[PBEsol] Ti4SiN2 (Cmcm, No. 63), (130) slab: surface energy = 1.84 J/m2
[Boltzmann equation in r2SCAN] KVO2(TeO4)·H2O (P21/c, No. 14): share of the lattice thermal conductivity that is tunnelling between modes at 300 K by the Boltzmann equation in r2SCAN = 41.00 %, ratio of the lattice thermal conductivity in r2SCAN at 300 K in the best direction to that in the worst = 1.4, lattice thermal conductivity in r2SCAN at 300 K in the worst direction = 1.06 W/(m K), mean width of the phonons, as a share of their frequency, in r2SCAN at 300 K = 5.7 %, mean lattice thermal conductivity at 300 K by the Boltzmann equation in r2SCAN = 1.23 W/(m K)
[r2SCAN+rVV10] Mg3CdO4 (Pmn21): shear modulus = 40 GPa, Young's modulus = 109 GPa
[perturbation theory (r2SCAN)] Cu2ZnSnS4 (I-4), temperature: 300, bands: hse06, carriers: electrons, doping: 19: electronic permittivity, as AMSET was given it = 9.3
[r2SCAN] Sr3SiO5 (P63mc): density = 4.31 g/cm³, energy above competing phases = 44 meV/atom, cohesive energy = 5.88 eV/atom
[r2SCAN] TiMoAl6 (P4/mmm), (113) surface: work function = 4.26 eV
[r2SCAN+U+rVV10] zinc manganese chloride ZnMnCl4 (P21/c, No. 14), (001) slab: surface energy = 0.23 J/m2
[r2SCAN] gallium niobate (GaNbO4) (C2/m, No. 12): share of the positive part of the expansion at 300 K that modes with a negative Grüneisen parameter cancel, by r2SCAN = 17 %, mean linear thermal expansion at 300 K in the full quasi-harmonic approximation by r2SCAN = 4.0 10⁻⁶/K, thermal pressure coefficient from 300 to 1000 K by r2SCAN = 2.83 MPa/K
[r2SCAN+rVV10] SrGa2Se2S2 (Cccm, No. 66): volume = 25.1 Å³/atom
[B3LYP] Zn2SiS4 (I-42m, No. 121): electronic permittivity = 4.81, lowest optical vibration at Γ = 97 cm⁻¹, highest vibration at Γ, with the longitudinal shift = 544 cm⁻¹
[r2SCAN] cobalt pyrovanadate (Co2V2O7) (P21/c, No. 14): formation energy = -2.08 eV/atom
[r2SCAN] hafnium nickel silicide Hf2Ni2Si3 (Cmcm, No. 63): volume = 14.3 Å³/atom
[PBEsol] manganese cobalt boride Mn3Co20B6 (Fm-3m, No. 225): mean spin polarisation of a current that phonons alone scatter = 43 %, largest spin polarisation along any direction of a current that phonons alone scatter = 43 %, size of the mean spin polarisation of a current that phonons alone scatter = 43 %, phonon-limited resistivity at 300 K along the best direction = 138.62 μΩ cm
[HSE06] barium lanthanum copper telluride BaLaCuTe3 (Pnma, No. 62): computed band gap = 1.37 eV
[r2SCAN] calcium cobalt nitride Ca3CoN3 (P63/m, No. 176): formation energy = -0.85 eV/atom
[r2SCAN] Zr2Ni2Cu intermetallic (Immm, No. 71), (013) slab, non-spin-polarized: work function = 3.78 eV
[Meep, on r2SCAN+rVV10] In3Te2Se2 (R-3m, No. 166): contrast of the mask's dense lines = 92.7 %, mask's difference in best focus between two pitches = 10.4 nm
[HSE06] sodium silicide (NaSi) (C2/c, No. 15): computed band gap = 1.63 eV
[PBEsol] scheelite-type hafnium germanate: bulk modulus = 231 GPa [measured: bulk modulus 242 GPa (high-pressure angle-dispersive powder X-ray diffraction)]
[r2SCAN] strontium iron oxide Sr2Fe3O8 (P-1, No. 2): largest atomic moment = 3.05 μB, magnetisation = 0.00 T
[r2SCAN] scandium palladium phosphide ScPdP (Pnma, No. 62), (210) slab: surface energy = 1.14 J/m2
[r2SCANh] LaHfSbO6 (P312, No. 149): formation energy = -2.97 eV/atom
[HSE06] SrAs2O6 (P63/mcm, No. 193): computed band gap = 5.64 eV
[Meep, on r2SCAN] NiAs-type scandium monotelluride (P63/mmc, No. 194): wire-grid extinction ratio at 365 nm = 16.4 dB, wire-grid transmittance at 365 nm = 71 %
[r2SCAN] yttrium magnesium silicide Y2MgSi2 (P4/mbm, No. 127): formation energy = -0.79 eV/atom
[r2SCAN] calcium gadolinium telluride CaGd2Te4 (I-42d, No. 122): bulk modulus = 44 GPa
[r2SCAN] cation-ordered rock-salt lithium orthoniobate: volume = 9.2 Å³/atom [measured: volume 9.30 Å³/atom (295 K, diffraction)]
[r2SCAN+rVV10] magnesium beryllium selenide MgBeSe2 (I-42d, No. 122): shear modulus = 30 GPa, Young's modulus = 77 GPa
[r2SCAN+rVV10] ordered AlAs0.875P0.125 (F-43m, No. 216): formation energy = -0.62 eV/atom
[r2SCAN] orthorhombic SRO: contrast of the reflectance between polarisations at 633 nm = 1 points, mean ε2 of the transitions between bands from 800 to 2500 nm = 2.7, mean absorption of a small sphere in water from 700 to 1350 nm = 17.5 μm² per μm³, mean absorption of a small sphere in water from 400 to 700 nm = 11.5 μm² per μm³
[r2SCAN] HfZr3C2 (P-3m1): bulk modulus = 124 GPa
[r2SCAN+U] Fe3(P2O7)2 (P21/c, No. 14): formation energy = -2.23 eV/atom